Calculated properties

According to MACE-MPA-0+D3(BJ) (machine-learned potential), Hf2ZrS6 (space group C2/m) has an atomic volume of 21.7 Å³/atom. At the PET-OMat-S (machine-learned potential) level, ordered Hf0.5Ti0.5GeO4 (space group Immm) shows an atomic volume of 10.8 Å³/atom. According to PET-MAD-S 1.6 (machine-learned potential), V3Sb2 (space group R-3m) has an atomic volume of 17.8 Å³/atom. According to PBE, HfCoNiSi2 (space group I-4m2) has an atomic volume of 13.5 Å³/atom. According to PBE+D3(BJ), ScBi2SbTe6 (space group Cm) has an atomic volume of 31.9 Å³/atom. According to PET-OMat-S (machine-learned potential), ordered In0.8Al0.2P0.4As0.6 (space group R3m) has an atomic volume of 27.1 Å³/atom. According to r²SCAN, ordered ZnS0.75Se0.25 (space group P3m1) has an atomic volume of 20.4 Å³/atom. According to PBE, cubic BaSnO3 (space group Pm-3m) has an atomic volume of 14.7 Å³/atom. In the lab, it shows a volume of 13.87 Å³/atom (diffraction). At the PBEsol level, HfZr3Nb2C3N3 (space group Pm) shows an atomic volume of 11.6 Å³/atom. According to PBE, Ti2NbN3 (space group Immm) has an atomic volume of 10.0 Å³/atom. At the PBE level, Sn2SeS3 (space group R-3m) shows an atomic volume of 25.3 Å³/atom. At the r²SCAN+D3(BJ) level, Na3BSe3 (space group C2/c) shows an atomic volume of 22.5 Å³/atom. At the PBEsol+U level, ordered Mg0.25Cd0.25Zn0.5O (space group Amm2) shows an atomic volume of 13.5 Å³/atom. At the PBE level, BaSr3Sn4O12 (space group P-42m) shows an atomic volume of 13.9 Å³/atom. According to PET-OMat-S (machine-learned potential), BaSr3Pb4 (space group Cm) has an atomic volume of 39.0 Å³/atom. At the PBE+D3(BJ) level, Cd2TeS (space group P-4m2) shows an atomic volume of 29.3 Å³/atom. At the PET-OMAD-S (machine-learned potential) level, Si5Ge3 (space group P-43m) shows an atomic volume of 20.9 Å³/atom. At the SevenNet-l3i5 (machine-learned potential) level, TiS (space group P63/mmc) shows an atomic volume of 14.8 Å³/atom. Measurements on it find a volume of 15.18 Å³/atom (diffraction). At the GFN1-xTB (tight binding) level, GeCSi4 (space group P-1) shows an atomic volume of 18.2 Å³/atom. At the r²SCAN+D3(BJ)-ATM level, Ag8S3O (space group F-43m) shows an atomic volume of 23.7 Å³/atom. At the SevenNet-l3i5 (machine-learned potential) level, NiAs-type BiNi shows an atomic volume of 19.8 Å³/atom. At the r²SCAN level, ordered Si0.5Sn0.5 (space group P-6m2) shows an atomic volume of 27.1 Å³/atom. At the PET-OMat-S (machine-learned potential) level, Ti4CrWN6 (space group C2/m) shows an atomic volume of 9.6 Å³/atom. At the MACE-MPA-0 (machine-learned potential) level, ordered Ta0.5Nb1.5O5 (space group Pm) shows an atomic volume of 17.7 Å³/atom. According to PET-OMat-S (machine-learned potential), CoAgAl2 (space group P4/mmm) has an atomic volume of 14.1 Å³/atom. At the PBEsol level, MgTe (space group Fm-3m) shows an atomic volume of 25.7 Å³/atom. As measured, MgTe (P63mc) has a volume of 32.42 Å³/atom (diffraction). At the LDA level, BiSbSTe2 (space group Pm) shows an atomic volume of 29.9 Å³/atom. According to PBEsol, zircon-type YVO4 has an atomic volume of 13.1 Å³/atom. Experimentally, YVO4 (I41/amd) has a volume of 13.28 Å³/atom (diffraction). At the r²SCAN level, AgCuS (space group Cmcm) shows an atomic volume of 18.3 Å³/atom. When AgCuS (Cmcm) is measured, the volume is 18.00 Å³/atom (diffraction). According to PBE, Ca2MgPtPd (space group Imm2) has an atomic volume of 22.8 Å³/atom. According to PBEsol, ZrSnGe4Si2O16 (space group Cm) has an atomic volume of 9.8 Å³/atom. According to PET-MAD-S 1.6 (machine-learned potential), ordered Si0.5Ge0.5 (space group Iba2) has an atomic volume of 19.6 Å³/atom.